DFT results

| crystal | space group | case | observed | theory | remark | result |
|---|---|---|---|---|---|---|
| cubic Nb₃W₅ | Im3̄m | - | - | PET-OMAD-S (machine-learned potential) | without LO-TO splitting | highest-frequency Γ mode without LO–TO splitting 252 cm^-1 |
| cubic MgInBr₃ | Pm3̄m | - | - | HSE | - | calculated bandgap energy 3.86 eV |
| rhombohedral ordered Cs₀.₅K₀.₅H | R3m | - | - | AM05 | - | average high-frequency dielectric constant 3.061; directionally averaged long-wavelength refractive index 1.750; birefringence Δn (ne − no) 0.035 |
| cubic NbRuCuAl | F4̄3m | - | - | SevenNet-l3i5 (machine-learned potential) | - | formation enthalpy -0.38 eV/atom |
| HfS3 | P21/m | +3% uniaxial strain along [100] | unstrained HfS3 (P21/m): highest zone-centre phonon 527 cm⁻¹ (298 K, Ag mode, Raman) | r2SCAN+D3(BJ) | without LO-TO splitting | highest-frequency Γ mode without LO–TO splitting 536 cm^-1 |
| rhombohedral CdHg₆Se₇ | R3m | - | - | PET-MAD-S 1.6 (machine-learned potential) | - | average volume per atom 29.7 A^3/atom |
| LiLaS2 | R3m | - | - | GGA-PBEsol | doubtful: the cell is unstable against strain in DFT | stiffness matrix element C11 81.02 GPa; stiffness matrix element C12 27.83 GPa; stiffness matrix element C13 9.57 GPa; stiffness matrix element C33 71.18 GPa; stiffness matrix element C44 -41.17 GPa |
| SnSe | Fmm2 | at 4 GPa | SnSe (Fm-3m) at ambient pressure: volume 27.27 Å³/atom (diffraction) | vdW-DF3-opt2 | - | average volume per atom 25.9 A^3/atom |
| B2 IrAl | - | -0.75% uniaxial strain parallel to [001] | - | r²SCAN | - | average volume per atom 13.4 A^3/atom |
| K2NiF4-type Ca₂SiO₄ | - | - | Ca2SiO4 (P21/c): volume 12.38 Å³/atom (diffraction) | r²SCAN | - | average volume per atom 10.6 A^3/atom |
| rhombohedral Ni₃O₈ | R3̄ | - | - | r²SCAN | not the ground state | average volume per atom 9.1 A^3/atom |
| KAgZn3S4 | Cm | - | - | LDA | doubtful | orientationally averaged effective hole mass (harmonic average) 0.643 m0 |
| trigonal Hf₂TiTe₆ | P3̄m1 | - | - | r2SCAN+rVV10+SOC | - | formation enthalpy -0.92 eV/atom |
| triclinic Rb₃Cr₃Se₂S₄ | P1 | - | - | HISS | doubtful | electron band mass 0.50 m0 |
| tetragonal RbCuSe | I4/mmm | - | - | DD-RSH-CAM | - | calculated bandgap energy 3.57 eV |
| rhombohedral Ga₄Al₃PAs₆ | R3m | +3% uniaxial strain parallel to [0001] | - | r²SCAN | without LO-TO splitting | highest-frequency Γ mode without LO–TO splitting 402 cm^-1 |
| rhombohedral Sr₂CuO₂Br | R3̄m | - | - | r²SCAN | - | stiffness matrix element C33 79.98 GPa; stiffness matrix element C44 17.03 GPa; ν_VRH 0.332; longitudinal acoustic velocity (polycrystalline average) 4.275 km s⁻¹; transverse acoustic velocity vT in polycrystalline form 2.142 km s⁻¹; Debye characteristic temperature from elastic data 253.8 K |
| orthorhombic Ba₄HfSnO₈ | Cmmm | - | - | GGA-PBEsol | - | formation enthalpy -2.90 eV/atom |
| tetragonal ordered In₀.₇₅Ga₀.₂₅Sb | I4̄2m | - | - | GGA-PBEsol | - | formation enthalpy -0.08 eV/atom |
| hexagonal BaHOI | P6₃mc | - | - | MACE-MPA-0 (machine-learned potential) | - | formation enthalpy -2.01 eV/atom |
| monoclinic CrAu₅ | C2/m | - | - | r²SCAN | not the ground state | lattice parameter a 5.025 angstrom; b lattice parameter 8.729 angstrom; length of lattice vector c 5.001 angstrom; density 16.64 g/cm3; mean nearest-neighbour distance 2.875 angstrom; mean interatomic distance between chromium and its 12 nearest neighbouring atoms 2.895 angstrom |
| tetragonal MgSeO₄ | I4̄ | biaxially strained by +1.5% in the (001) plane | - | r2SCAN+D4 | - | average high-frequency dielectric constant 2.099; directionally averaged long-wavelength refractive index 1.449; birefringence Δn (ne − no) 0.000 |
| monoclinic Na₂YBiTe₃Se | Pm | biaxially strained by +2% in the (010) plane | - | r²SCAN | - | calculated lowest direct bandgap 1.964 eV |
| CsCl-type FeSi | - | biaxially strained by +3% in the (001) plane | - | LDA | - | minimum optical phonon frequency ω_min at the Γ point (imaginary modes negative) 296.2 cm^-1 |